wurtzite zinc sulphide (P63mc) by DFT (r2SCAN) → lattice constant a 3.804 Å, lattice constant c 6.245 Å, density 4.134 g/cm³, mean distance to the nearest neighbour 2.333 Å, shortest distance from S to its first shell of neighbours 2.333 Å, longest distance from S to its first shell of neighbours 2.335 Å [expt.: a = 3.81, c = 6.23 Å (wurtzite), density 4.09 g/cm³ (wurtzite 2H, X-ray density)]
intermetallic ZrZnAl2 (P4/mmm) by DFT (r2SCAN) → lowest optical phonon at the zone centre (negative if imaginary) 136.7 cm⁻¹
BaMgB2O5 (C2) by r²SCAN+D3(BJ) (remark: without LO-TO splitting) → top optical phonon 1382 cm⁻¹
YIn2AlN4 (yttrium indium aluminum nitride) (Pm) by DFT-PBEsol → lowest optical phonon at the zone centre (negative if imaginary) 86.61 cm⁻¹
β-lead dioxide by r²SCAN+rVV10 → volume 14 Å³ per atom [expt.: volume 13.88 Å³/atom (diffraction)]
K2TlAsI6 (R3) by DFT (r2SCAN) → volume 44 Å³ per atom
ZrPbS3Se (Cmc21) by HSE06+D3(BJ) → computed band gap 1.3 eV
Mn3ZnS2Te2 (Pm), shear strain of +3.6% between the [001] and [010] directions by revPBE0 → computed band gap 2.9 eV
SnSi7 (P3m1), -1.6% uniaxial strain along [1-100] by vdW-DF3-opt1 → computed band gap 0.0 eV
SrAg2SiSSe3 (P1) by AM05 → energy of formation -0.8 eV per atom
Mg2SnZn2Te5 (Imm2) by DFT (r2SCAN) (remark: without LO-TO splitting) → top optical phonon 276 cm⁻¹
RuPtCuAl (Pmmm) by LDA (VWN) → density of states within about 0.2 eV of the Fermi level 0.777 states/eV per atom, mean Fermi velocity 3.077 10⁵ m/s